Calculated properties

Li₂ZrO₃ (Cmmm) was studied in TPSS, where its calculated E_g^dir equals 4.275 eV. When Li2ZrO3 (C2/c) is measured, the smallest direct gap is 5.5 eV (powder, UV-vis diffuse reflectance).
InAlP₂ (P3m1) (at 1 GPa) was studied in r2SCAN, where its average volume per atom equals 22.7 A^3/atom.
Within PET-OMat-S (machine-learned potential), BaAuGaSn₂ (I4mm) is found to have an average volume per atom of 27.1 A^3/atom.
BeZn₃S₄ (R3m) was studied in AM05+U (remark: doubtful: it includes the strain energy of another functional's geometry), where its relative total energy (P-43m phase taken as zero) equals 13.82 meV/atom.
Hg₂STe (P-4m2) was studied in r²SCAN+rVV10, where its average volume per atom equals 30.2 A^3/atom.
Within optB86b-vdW, LaPd2Al (R-3m) is found to have an average volume per atom of 20.6 A^3/atom.
Within PBEsol, LiCdGaTe₃ (Cm) (remark: doubtful) is found to have an effective mass of electrons of 0.13 m_0.
Ni₃Pd (Pm-3m) (on the lattice of Ni3Fe) was studied in EAM (force field) (remark: without LO-TO splitting), where its ω_max(Γ) equals 327 cm-1.